Computed values

crystal, symmetry, method, low-frequency dielectric constant, experiment
FeLi3Na2O4, "Pnnm, No. 58", r2SCAN+U and HSE06, 9.9, -
Ba3SrS4, Cmmm, r2SCAN and r2SCAN+rVV10, 12.3, -
H8O8PtSr2, "P21/c, No. 14", r2SCAN meta-GGA, 8.1, -
iron oxyfluoride, "Pmn21, No. 31", r2SCAN+U and HSE06, 14.0, -
As2Ba2Mn, "Ibam, No. 72", r2SCAN+rVV10 and PBEsol+U, 19.2, -
Al2Mg2S2Se3, "P-3m1, No. 164", r2SCAN and r2SCAN+rVV10, 9.1, -
Lu6O12U, "R-3, No. 148", r2SCAN meta-GGA, 15.4, -
YAg2BiS4, P2/m, r2SCAN meta-GGA, 47.9, -
Mg2OS, "Pmmn, No. 59", r2SCAN meta-GGA, 14.2, -
CrO4Sn, "C2/m, No. 12", r2SCAN+U and HSE06, 23.9, -
barium tellurate, "P21/c, No. 14", r2SCAN meta-GGA, 10.0, -
potassium tetrachlorogallate, "Pnna, No. 52", r2SCAN and r2SCAN+rVV10, 4.5, -
CaF6MgSr, "P-31c, No. 163", r2SCAN meta-GGA, 7.9, -
BiO4Ru, "Pc, No. 7", r2SCAN and PBEsol+U, 56.5, -
La2HfO5, C2/c, r2SCAN meta-GGA, 23.8, -
Rb2Se2, "P-62m, No. 189", r2SCAN and r2SCAN+rVV10, 5.4, -
vanadium dioxyfluoride, "Pnma, No. 62", r2SCAN and r2SCAN+rVV10, 11.7, -
FeNF2, C2/m, r2SCAN+U+rVV10 and HSE06, 3.5, -
Cs2Pt3S4, Fmmm, r2SCAN and r2SCAN+rVV10, 8.4, -
GdO24Y15, "C2, No. 5", r2SCAN and HSE06, 12.6, -
lithium orthogermanate, "Cmcm, No. 63", r2SCAN meta-GGA, 6.8, "static permittivity = 6.99 (powder, Hakki-Coleman microwave resonator)"
Ba2Cu2HfSe5, "C2/m, No. 12", r2SCAN and r2SCAN+rVV10, 27.3, -
CaO3P, "P21/c, No. 14", r2SCAN meta-GGA, 5.8, -
barium gallate, "Cmc21, No. 36", r2SCAN meta-GGA, 10.7, -